First-principles data

zirconium indium nitride (Zr2In2N) [R-3m] by PET-MAD-S 1.6 (machine-learned potential) → lowest optical phonon at the zone centre (negative if imaginary) 55.85 cm⁻¹
WSi [P4/nmm], -1% uniaxial strain along [100] by PET-OMAD-S (machine-learned potential) → lowest optical phonon at the zone centre (negative if imaginary) 162.5 cm⁻¹
manganese iron boride (MnFeB2) [Amm2], under biaxial strain of +1.5% in the (001) plane by DFT-PBEsol → lowest optical phonon at the zone centre (negative if imaginary) 246.4 cm⁻¹
ordered CaOBr0.5Cl0.5 [C2/m] by DFT (LDA) → shear modulus (Hill average) 12.38 GPa, Young's modulus (Hill average) 33.20 GPa, highest zone-centre vibration of the computed cell 904.3 cm⁻¹, Poisson's ratio (Hill average) 0.341
Ba3BeN2S [P4/mmm] by DFT-r2SCAN → lowest optical phonon at the zone centre (negative if imaginary) -119.9 cm⁻¹
Mg3Zr2 [R-3m], +3% biaxial strain in the (0001) plane by EAM (force field) → energy relative to the unstrained cell 15.40 meV/atom, mean in-plane stress, positive in tension 3.326 GPa
In [I4/mmm] by DFT-r2SCAN → volume 26.2 Å³/atom [measured: volume 25.49 Å³/atom (diffraction)]
Ni3In intermetallic [Pm-3m], +2% [110] uniaxial strain by r2SCAN-L → density of states within about 0.2 eV of the Fermi level 0.825 states/eV per atom, mean Fermi velocity 2.648 10⁵ m/s, spin polarisation near the Fermi level -62.47 %, largest spin moment on one atom 0.309 μB
B2NP [I-42d], -1.2% biaxial strain in the (001) plane by DFT-HSE06 → calculated smallest direct gap 3.577 eV
Au2AgZn intermetallic [P4/mmm] by DFT-PBEsol → bulk modulus 144 GPa
NS [P21/c], at 6 GPa by r2SCAN+D3(BJ) → volume 13.7 Å³/atom
zirconium rhenium tin sulfide (ZrReSn2S8) [C2/m] by r2SCAN+D3(BJ)-ATM+SOC → density of states within about 0.4 eV of the Fermi level 0.439 states/eV per atom
YRuGeSi2 [Fmm2] by DFT-PBEsol → calculated band gap 0.00 eV
lanthanum gold sulfide (LaAuS2) [C2/m] by DFT-r2SCAN (remark: without LO-TO splitting) → highest zone-center phonon 377 cm-1
half-Heusler LiCdSb by DFT-HSE06 → volume 24.8 Å³/atom
zinc-blende cadmium sulfide [F-43m], +1% (110) biaxial strain, out-of-plane dimension fixed by Stillinger-Weber (force field) → energy relative to the unstrained cell 2.314 meV/atom, mean in-plane stress, positive in tension 1.466 GPa
HfTeH2 [R3m] by HISS → calculated smallest direct gap 1.642 eV, hole mass (harmonic mean over directions) 0.265 m_e, shear modulus (Hill average) 67.92 GPa, Young's modulus (Hill average) 166.2 GPa, elastic constant C11 217.1 GPa, elastic constant C12 56.21 GPa
Mg2IrCu3 intermetallic [R-3m] by SevenNet-0 (machine-learned potential) → lowest optical phonon at the zone centre (negative if imaginary) 70.83 cm⁻¹
nickel silver germanide (Ni4Ag4Ge) [I4/mmm] by DFT-r2SCAN → magnetic moment 0.24 μB/atom
MoAu6Al intermetallic [P4/mmm] by HISS (remark: not the ground state) → density of states within about 0.2 eV of the Fermi level 0.344 states/eV per atom, spin polarisation near the Fermi level -6.18 %, largest spin moment on one atom 3.355 μB
ordered In0.4Al0.6As0.6P0.4 [Imm2], pressurized to 6 GPa by optB88-vdW → calculated band gap 1.21 eV
barium copper silver oxide (Ba2Cu3AgO4) [C2/m] by DFT-HSE06 → calculated band gap 2.87 eV
CsNa2SbSe2S2 [Fmm2] by r2SCAN+SOC → volume 31.5 Å³/atom
barium nickel tin germanide (BaNiSn2Ge) [I4mm] by HISS → density of states within about 0.2 eV of the Fermi level 0.283 states/eV per atom